Task: estimate the HISS result for SrPtP2 in P2/m (remark: without LO-TO splitting).
Answer: ω_max(Γ) 446 cm⁻¹

Q: What does MACE-MPA-0 (machine-learned potential) give for CrFe2Rh in I4/mmm?
A: The E_f is 0.02 eV atom⁻¹.

Q: What does HSE06 hybrid DFT give for Al₃ScO₆ in P6̄m2?
A: The calculated Eg^dir is 4.964 eV.

Task: estimate the r2SCAN+SOC result for AlZnAgTi in F4̄3m.
Answer: E_f -0.08 eV atom⁻¹

Q: What does WC give for MnPdLaGe₂ in I4̄m2?
A: The net spin moment is 0.73 μB per atom.

Q: What does GGA-PBEsol give for TaVC in Cm?
A: The bulk modulus B0 is 269 GPa.

Q: What does r2SCAN meta-GGA give for Cr₈NbTa₃ in P4̄m2?
A: The near-Fermi-level density of states (DOS, window half-width ≈ 0.4 eV) is 0.969 states/eV per atom, the highest phonon frequency at q = 0 for the cell used in the calculation is 415.0 cm⁻¹ and the excess enthalpy over a mechanical mixture of Fd3̄m TaCr₂ and Fd3̄m NbCr₂ is -0.057 meV per atom.

Q: What does GGA-PBEsol give for TiVSeTe3 in P3m1 (remark: doubtful: it includes the strain energy of another functional's geometry)?
A: The E_f is -0.52 eV atom⁻¹.

Q: What does WC give for InPt₃Sb in P6̄m2?
A: The near-Fermi-level density of states (DOS, window half-width ≈ 0.2 eV) is 0.502 states/eV per atom.

Q: What does MS-B86bl give for potassium selenide in Pnma?
A: The atomic volume is 37.0 Å^3/atom.
As measured, K2Se (Fm-3m) has a volume of 37.69 Å³/atom (diffraction).

Task: estimate the r2SCAN meta-GGA result for Ir₂LaBaGe₂ in P4mm.
Answer: phonon-limited basal-plane resistivity at room temperature 102.8 μΩ cm, e-ph resistivity at room temperature (I ∥ c) 142.0 μΩ cm, electron-phonon coupling parameter 0.408 and electronic mean free path at room temperature 3.849 nm

Q: What does r2SCAN meta-GGA give for Ag₂SiS₃ in Cc (remark: doubtful)?
A: The mh* (harmonic average over directions) is 1.719 mₑ.